alpha-quartz BeF2 [P3121], (0001) surface, 8.7 Å film by r²SCAN -> E_vac − E_CBM 2.16 eV
In3AsSb2 [Imm2, No. 44], (010)-oriented surface, d_slab = 6.8 Å by GGA-PBE -> E_vac − E_CBM 4.29 eV
Ba2CdAs2 [Cmc21, No. 36], (100)-oriented surface, d_slab = 4.6 Å by r²SCAN -> E_vac − E_CBM 1.27 eV
LiInSe2 [Pna21], (010) surface, 8.4 Å film by r²SCAN -> E_vac − E_CBM 3.94 eV
SnS, sheet by HSE -> E_vac − E_CBM 2.91 eV
alpha-LiAlO2, (11-20)-oriented surface, d_slab = 7.1 Å by r²SCAN -> E_vac − E_CBM 2.06 eV
SnSiGe2 [Pmn21], (100) surface, 4.1 Å film, hydrogen-capped by r²SCAN -> E_vac − E_CBM 2.92 eV
alpha-SnSe [Pnma], sheet, 4 layers by HSE06@PBE -> E_vac − E_CBM 3.51 eV [observed: SnSe (orthorhombic (GeS-type, Pnma)): electron affinity 4.03 eV ((100) face, photoemission plus optical absorption)]
Si5C [I-4m2, No. 119], (100)-oriented surface, 5.4-Å-thick slab passivated with hydrogen by r2SCAN+rVV10 -> E_vac − E_CBM 3.77 eV
ScInN2, (110) film, thickness ≈ 9 Å, indexed as {100} in the underlying cubic cell, Y substituted for the outermost Sc by r²SCAN -> E_vac − E_CBM 3.05 eV
Na4H3F [P4/mmm, No. 123], (110)-oriented surface, d_slab = 11.8 Å by HSE06@PBE -> E_vac − E_CBM 0.76 eV
chalcopyrite CuInSe2 [I-42d], (110) surface, 4.1 Å film by r²SCAN -> E_vac − E_CBM 3.89 eV [observed: CuInSe2 (chalcopyrite, I-42d): electron affinity 4.6 eV (300 K)]
GeSi5 [Imm2], (100) surface, 3.9 Å film, hydrogen-capped by HSE -> E_vac − E_CBM 2.64 eV
CsRbI2 [R-3m, No. 166], (11-20)-oriented surface, d_slab = 5.4 Å by revPBE -> E_vac − E_CBM 0.67 eV
NaZnSb [P4/nmm, No. 129], (100)-oriented surface, d_slab = 4.4 Å by DFT-LDA -> E_vac − E_CBM 2.75 eV
BiSbSeTe2 [C2/m], sheet, 1 layer by DFT-LDA -> E_vac − E_CBM 4.68 eV
CdZn3O4 [P3m1, No. 156], (11-20)-oriented surface, d_slab = 5.0 Å by PBEsol+D3 -> E_vac − E_CBM 4.24 eV
SnSiO4 [Cmmm], (010) surface, 6.5 Å film by GGA-PBEsol -> E_vac − E_CBM 6.05 eV
Ga3AlN4 [P3m1, No. 156], (11-20)-oriented surface, d_slab = 8.0 Å by HSE06@PBE -> E_vac − E_CBM 3.59 eV
Bi2Sb2Se3Te3 [Cm, No. 8], (010)-oriented surface, d_slab = 8.4 Å by GGA-PBE -> E_vac − E_CBM 4.06 eV
orthorhombic GeS [Pnma], sheet, 1 layer by HSE06@PBE -> E_vac − E_CBM 3.02 eV [observed: GeS (Pnma): electron affinity 4.11 eV (photoemission ionisation energy minus band gap)]
hexagonal GaTe, sheet, 3 monolayers by HSE06@PBE -> E_vac − E_CBM 3.97 eV
ScYN2, (11-20) film, ~8 Å thick, outermost Sc replaced by Al by GGA-PBEsol -> E_vac − E_CBM 1.98 eV
Bi2BrI5, sheet by MS2 (remark: doubtful) -> E_vac − E_CBM 3.89 eV
wurtzite CdSe, (10-10)-oriented surface, d_slab = 11.4 Å by GGA-PBE -> E_vac − E_CBM 4.56 eV [observed: CdSe (P63mc): electron affinity 4.95 eV (approximate value)]
MoSTe [P-3m1], sheet, 5 layers by LAK (remark: doubtful) -> E_vac − E_CBM 3.38 eV
SnGe2STe2 [Cm], (010) surface, 8.4 Å film by WC -> E_vac − E_CBM 3.93 eV
AgO [I41/a, No. 88], (001)-oriented surface, d_slab = 11.5 Å by GGA-PBEsol -> E_vac − E_CBM 5.64 eV
Sb4Se3Te3 [C2/m, No. 12], (010)-oriented surface, d_slab = 8.3 Å by DFT-LDA -> E_vac − E_CBM 4.08 eV
Cu2O [Pn-3m], (111) surface, 5.0 Å film by GGA-PBE -> E_vac − E_CBM 4.49 eV [observed: Cu2O (cuprite, Pn-3m): electron affinity 3.3 eV (approximate)]
InAlS3 [R3c, No. 161], (11-20)-oriented surface, d_slab = 9.4 Å by GGA-PBE -> E_vac − E_CBM 4.69 eV
InGaAl2Sb4 [Cm, No. 8], (010)-oriented surface, d_slab = 4.4 Å by GGA-PBEsol -> E_vac − E_CBM 3.81 eV